DFT results

At the DFT (PBEsol) level, ordered Hf0.25Ti0.75N [Pm-3m, #221] shows a calculated bandgap energy of 0.00 eV.

At the DFT (PBE) level, BAlIn2Sb2As2 [Amm2, #38] shows a calculated bandgap energy of 0.00 eV.

At the rev-vdW-DF2 level, an isolated sheet of HfZrS2Te2 [Pm, #6] (2-layer stack) shows a calculated bandgap energy of 0.00 eV.

According to HSE03, a sheet of WSSe [P3m1] (4 layers) (remark: doubtful: the gap is so narrow that the bands may be crossed or inverted) has a calculated bandgap energy of 0.10 eV. Experimentally, WSSe (P3m1) has an optical gap of 1.89 eV (film, 1 layer, 4 K, reflectance contrast and photoluminescence).

At the RPBE level, the (11-20) surface of CuInSSe [R3m] (4.0 Å film) shows a calculated bandgap energy of 1.50 eV. Experiment gives bulk CuInSSe (alloy, I-42d) a band gap of 1.2 eV.

According to B3LYP, ordered SnSe0.75S1.25 [Cm, #8] has a calculated bandgap energy of 1.95 eV. In experiments on SnSe0.75S1.25 (alloy, P-3m1), the optical gap is 1.71 eV (300 K, piezoreflectance).

At the HSE06@PBE level, the (010) surface plane of ordered Hf0.5Zr0.5O2 [P2_1/c, #14] (4.8 Å slab) shows a calculated bandgap energy of 6.08 eV.

At the DFT (PBE) level, the (100) surface of θ-Al2O3 [C2/m] (11.6 Å film) shows a calculated bandgap energy of 4.26 eV. As measured, bulk Al2O3 (θ, C2/m) has a band gap of 7.4 eV.

At the DFT (PBE) level, the (100) surface plane of Hf3NbN4 [C2/m, #12] (10.4 Å slab) shows a calculated bandgap energy of 0.00 eV.

According to DFT-LDA, Pt4GeSi [C2/m] has a calculated bandgap energy of 0.00 eV.

At the GLLB-SC level, SrSnSe2 [R-3m, #166] shows a calculated bandgap energy of 2.07 eV.

At the DFT (PBEsol) level, the (010) surface plane of IrPtGeSi [P2_1/m, #11] (7.2 Å slab) shows a calculated bandgap energy of 0.00 eV.

According to rev-vdW-DF2, an isolated sheet of ordered Mo0.5W0.5Se2 [C2/m, #12] (1L) has a calculated bandgap energy of 1.55 eV. Experimentally, Mo0.5W0.5Se2 (monolayer, P63/mmc) has an optical gap of 1.65 eV (monolayer, 12 K, photoluminescence).

According to r2SCAN meta-GGA, an isolated sheet of ZrSnSe4 [P2/m, #10] (1L) has a calculated bandgap energy of 0.00 eV.

At the GW (G0W0 from PBEsol) level, rhombohedral SbI3 [R-3, #148] shows a calculated bandgap energy of 2.71 eV. In the lab, SbI3 (R-3) shows a band gap of 2.1 eV (single crystal, 295 K, optical absorption).

At the PBE0@PBE level, the (010) surface plane of BeZn2S2Se [Imm2, #44] (22.2 Å slab) shows a calculated bandgap energy of 4.43 eV.

According to HSE06 hybrid DFT, the (110) surface plane of zinc-blende CuCl [F-43m, #216] (7.5 Å slab) has a calculated bandgap energy of 3.07 eV. Experimentally, bulk CuCl (F-43m) has a band gap of 3.35 eV (bulk).

According to HSE06@PBE, the (100) surface plane of Mg2Cd2HgTeSe4 [C2, #5] (19.4 Å slab) (remark: doubtful: the cells may differ in a second way, such as a distortion that only some of them made, so their differences needn't come from the stated change) has a calculated bandgap energy of 1.73 eV.

At the RPBE level, Hf3TiNb2N6 [C2/m] shows a calculated bandgap energy of 0.00 eV.

At the r²SCAN+SOC level, lautite (CuAsS) shows a calculated bandgap energy of 0.00 eV.

According to DFT-LDA, HfTiN2Br2 [P21/m] has a calculated bandgap energy of 1.02 eV.

At the HSE06@PBE level, In2Ga2SSe3 [P3m1, #156] shows a calculated bandgap energy of 1.35 eV.

At the DFT-LDA level, an isolated sheet of bulk Janus 3R-MoSSe (2-layer stack) shows a calculated bandgap energy of 0.80 eV. Measurements on MoSSe (Janus 1H monolayer, P3m1) find an optical gap of 1.75 eV (monolayer, 77 K, photoluminescence).

According to DFT (PBE), CoAgAs2 [P-3m1] has a calculated bandgap energy of 0.00 eV.

According to DFT (PBE), the (110) surface plane of TiTaC [Imma, #74] (8.7 Å slab) has a calculated bandgap energy of 0.00 eV.

According to GLLB-SC, SnGe3AsS2Cl [Pm, #6] has a calculated bandgap energy of 0.88 eV.

At the SCAN level, the (111) surface of antifluorite Li2Se [Fm-3m] (13.7 Å film) shows a calculated bandgap energy of 3.75 eV.

At the DFT (PBE) level, the (010) surface plane of γ-TeO2 (10.2 Å slab) shows a calculated bandgap energy of 2.87 eV. Experiment gives bulk TeO2 (P41212) an optical gap of 3.5 eV.

According to r2SCAN meta-GGA, NaLiSn4As4 [P2/m] has a calculated bandgap energy of 0.00 eV.

According to r²SCAN0, Sc2InN3 [I4/mmm, #139] has a calculated bandgap energy of 2.66 eV.

At the HSE06 hybrid DFT level, the (001) surface of Ba2TiO4 [I4/mmm] (13.5 Å film) shows a calculated bandgap energy of 3.17 eV.

At the HSEsol level, AlAs shows a calculated bandgap energy of 2.10 eV. Experiment gives it a band gap of 2.16 eV.